At the vdW-DF2 level, CsErZnTe3 [Cmcm] shows a cell parameter a of 4.555 angstrom, a b-axis lattice constant of 17.236 angstrom and a c-axis lattice parameter of 11.998 angstrom. In experiments on CsErZnTe3 (Cmcm), a = 4.36, b = 16.706, c = 11.534 Å (153 K, diffraction, on the paper's own axes).

At the DFT (LDA) level, rock-salt PbTe shows an ε(0) of 193.0. Measurements on it find a static permittivity of 414 (rock salt).

According to HSEsol, cubic Y3Ga5O12 [Ia-3d] has an elastic stiffness coefficient c33 of 304 GPa, an elastic stiffness coefficient c44 of 97.9 GPa and an elastic stiffness coefficient c66 of 97.9 GPa. Experiment gives Y3Ga5O12 (Ia-3d) a C44 of 95.52 GPa (garnet, single crystal).

According to LAK, Tl2Cd2(SO4)3 [P213] has a calculated energy gap of 4.93 eV.